Compound; Space group; Case; Theory; Calculated band-gap energy [eV]; experiment
AlWN3; Pmc21; -; SG4; 1.11; -
triclinic FInO3Se; P-1; in the unit cell of ScSeO3F; MN15; 6.47; -
rhombohedral AlBiO3; -; -; DFT-PBEsol; 2.79; -
orthorhombic GeMg2; Pnma; biaxially strained by +1.6% in the (001) plane; AM05; 0.00; unstrained GeMg2 (CaF2 type, Fm-3m): band gap 0.57 eV (indirect, optical)
trigonal CGe; P3m1; under an applied pressure of 20 GPa; HSE06@PBE; 2.73; -
Ti6PdSn; P-3; -; r2SCAN+D3(BJ); 0.00; -
rhombohedral ordered InAs0.75Sb0.25; R3m; -; DFT-HSE06; 0.00; -
wurtzite AlP; P63mc; -; GW (G₀W₀@PBEsol); 2.71; AlP (F-43m): band gap 2.43 eV
orthorhombic Ca3OSi; Imma; ε_[010] = -0.5%, uniaxial; DFT (LDA); 0.00; unstrained Ca3OSi (Imma): band gap 0.87 eV (powder, diffuse reflectance)
trigonal Al5InP3Sb3; P3m1; (0001) biaxial strain, ε_∥ = +1.6%, ε_⊥ = 0; rSCAN; 0.00; -
trigonal ordered Ga0.875Al0.125Se0.625S0.375; P3m1; -; HSE06+D3; 2.13; -
Ni3In; I4/mmm; -; DFT-HSE06; 0.00; Ni3In (P63/mmc): band gap 0 eV (a metal, no gap)
hexagonal AuNi3Sn2; P6_3/mmc; -; DFT-r2SCAN; 0.00; -
monoclinic C2Ta3Zr; C2/m; -; rev-vdW-DF2; 0.00; -
tetragonal ordered BaPd2As1.5Sb0.5; P-4m2; -; WC; 0.00; -
rhombohedral HfSe6SnZr; R-3; -; HSE06+D3(BJ); 0.67; -